Compound & Symmetry & Case & measured & Functional & Remark & Result \\
\hline
PbGe2H6 & C2/m & - & - & r²SCAN & - & average distance from the H site to its first coordination shell 1.601 Å \\
tetragonal AuBF$_5$ & P4/n, tetragonal & - & - & rVV10 & - & formation energy from the elements -2.0 eV atom⁻¹ \\
monoclinic NbW$_4$PtAl$_2$ & Pm, monoclinic & - & - & PBEsol & - & formation energy from the elements -0.1 eV atom⁻¹ \\
rhombohedral Al$_2$PAs & R$\bar{3}$m, rhombohedral & on the lattice of Ga2PAs & - & sX-LDA & - & computed energy gap 0.6 eV \\
Ag3Cu2NiSn2 & R3m & at 12 GPa & - & r²SCAN & - & volume 15 Å^3/atom \\
Zr5Te4 & I4/m & - & volume = 24.74 Å³/atom (293 K, diffraction) & r²SCAN & - & volume 25 Å^3/atom \\
trigonal Ru$_3$RhCo$_6$ & P3m1, trigonal & +4.5% uniaxial strain along [1-100] & - & PBEsol & - & magnetic moment per atom 0.8 Bohr magnetons per atom \\
monoclinic Ta$_4$ReTe$_{10}$ & Cm, monoclinic & -1% biaxial strain in the (001) plane & - & r²SCAN & - & DOS near E$_F$ (about ±0.4 eV) 0.462 states/eV per atom \\
TaPd6Sb & P4/mmm & - & - & TM & - & DOS near E$_F$ (about ±0.2 eV) 0.583 states/eV per atom \\
rhombohedral Sn$_3$Te$_4$ & R$\bar{3}$m, rhombohedral & on the lattice of Pt3Te4 & - & HSE06 & - & DOS near E$_F$ (about ±0.2 eV) 0.231 states/eV per atom \\
NbCo2Ir & Fm-3m & on the lattice of NbCo2Al & - & PBEsol & - & DOS near E$_F$ (about ±0.2 eV) 1.951 states/eV per atom; average Fermi velocity 1.790 10⁵ m/s; spin polarization near E$_F$ -66.93 %; highest spin moment of any atom 1.016 Bohr magnetons \\
trigonal WMo$_3$Se$_3$Te$_5$ & P3m1, trigonal & -3% biaxial strain in the (0001) plane & - & rev-vdW-DF2 & doubtful & strain-induced change in total energy 24.89 meV/atom \\